First-principles data

At the DFT-r2SCAN level, In4AuLa (space group Cmcm) shows a compression modulus of 65 GPa.
According to DFT-r2SCAN, HfZr7O12S4 (space group P21) has a compression modulus of 197 GPa.
At the DFT-PBEsol level, SnGaHf4C2 (space group P-6m2) shows a compression modulus of 151 GPa.
At the DFT-r2SCAN level, MgGa5O8 (space group P4332) shows a compression modulus of 190 GPa.
At the r2SCAN+D4 level, GaScCuF7 (space group P-1) shows a compression modulus of 20 GPa.
According to DFT-r2SCAN, CsCl-type TcV has a compression modulus of 273 GPa.
At the r2SCAN+rVV10 level, PdNa2H4 (space group I4/mmm) shows a compression modulus of 25 GPa.
According to r2SCAN+rVV10, K3Cu5Se5 (space group C2221) has a compression modulus of 33 GPa.
At the r2SCAN+rVV10 level, TlTaW2Te6 (space group P-62m) shows a compression modulus of 35 GPa.
According to DFT-r2SCAN, Nb2BS (space group P63/mmc) has a compression modulus of 191 GPa.
According to DFT-PBEsol, Ru2Ir (space group Cmcm) has a compression modulus of 362 GPa. As measured, Ru2Ir (alloy, P63/mmc) has a bulk modulus of 316 GPa (X-ray diffraction in a diamond anvil cell).
According to DFT-r2SCAN, Y10AuP5S4 (space group P4/mmm) has a compression modulus of 92 GPa.